DFT results

Q: What does HSE06@PBE give for the (110) face of diamond (C) (d_slab = 6.3 Å, hydrogen termination)?
A: The calculated energy gap is 3.03 eV.
When bulk C (diamond, Fd-3m) is measured, the band gap is 5.5 eV.

Task: estimate the GLLB-SC result for HfSiC2 (R3m, #160).
Answer: calculated energy gap 2.38 eV

Q: What does GGA-PBEsol give for TaVC(11-20) (P3m1, #156) (7.5 Å slab)?
A: The calculated energy gap is 0.00 eV.

Q: What does DFT-LDA give for CdZnSSe(11-20) (P3m1, #156) (6.1 Å slab)?
A: The calculated energy gap is 1.90 eV.
Experimentally, Cd0.5Zn0.5S0.5Se0.5 (wurtzite, P63mc) has a band gap of 2.45 eV (film, 300 K, optical transmission).

Q: What does HSE give for 4H-Ge(0001) (d_slab = 13.3 Å, hydrogen termination)?
A: The calculated energy gap is 0.79 eV.

Task: estimate the HSE06@PBE result for the (001) surface of α-cristobalite GeO2 (P41212) (9.1 Å film).
Answer: calculated energy gap 3.87 eV
When bulk GeO2 (rutile, P42/mnm) is measured, the band gap is 4.68 eV.

Task: estimate the GGA-PBEsol result for SiC2 (P-3m1) (remark: doubtful: the gap is so narrow that the bands may be crossed or inverted).
Answer: calculated energy gap 0.03 eV

Task: estimate the GGA-PBE result for In2CN(11-20) (R-3m, #166) (8.4 Å slab).
Answer: calculated energy gap 0.00 eV

Q: What does GGA-PBE give for w-BN(10-10) (6.6 Å slab)?
A: The calculated energy gap is 4.47 eV.
Measurements on bulk BN (hexagonal, P63/mmc) find a band gap of 6.0 eV (direct).

Q: What does r²SCAN give for the (100) surface of LuNi2Ge2 (I4/mmm) (6.0 Å film)?
A: The calculated energy gap is 0.00 eV.

Q: What does GGA-PBE give for the (010) surface of InGaAlP3 (Cm) (3.9 Å film)?
A: The calculated energy gap is 1.98 eV.

Q: What does GGA-PBE give for CdZnSe2 (P-4m2, #115)?
A: The calculated energy gap is 0.69 eV.
In experiments on CdZnSe2 (alloy, F-43m), the band gap is 2.1 eV (experimental value quoted from Adachi's 2009 compilation).

Q: What does AM05 give for NaAg3Ge2S6 (P1, #1)?
A: The calculated energy gap is 1.00 eV.

Q: What does PBE+D3(BJ) give for a two-dimensional crystal of Al2SbAs (P4mm, #99) (number of layers: 1)?
A: The calculated energy gap is 0.16 eV.

Q: What does GLLB-SC give for a (010) film of CdHgZnTe3 (about 9 Å thick ({100} on the underlying tetragonal axes))?
A: The calculated energy gap is 1.86 eV.

Task: estimate the GW (G0W0 from PBE) result for rock-salt NaF (Fm-3m, #225).
Answer: calculated energy gap 10.45 eV
Experiment gives it a band gap of 12.0 eV (NaCl structure, approximate value).

Q: What does GGA-PBE give for Al2AsP (P-4m2, #115)?
A: The calculated energy gap is 1.24 eV.

Task: estimate the GGA-PBEsol result for Cd2SeS (P4/mmm, #123).
Answer: calculated energy gap 0.00 eV

Task: estimate the r²SCAN result for the (111) surface of K2S (Fm-3m) (4.3 Å film).
Answer: calculated energy gap 2.36 eV

Q: What does GGA-PBEsol give for In5P2Sb3(100) (Imm2, #44) (4.4 Å slab)?
A: The calculated energy gap is 1.33 eV.

Q: What does revPBE+D3(BJ) give for a sheet of Bi2Br3I3?
A: The calculated energy gap is 2.69 eV.

Task: estimate the PBE0@PBE result for Hf2GeSiO8 (C2/m).
Answer: calculated energy gap 4.21 eV

Task: estimate the HSE06@PBE result for CuPt-ordered GaAlAs2(11-20) (4.1 Å slab).
Answer: calculated energy gap 2.43 eV

Q: What does rev-vdW-DF2 give for a sheet of Ga2Se2Te (R-3m) (2 layers)?
A: The calculated energy gap is 0.00 eV.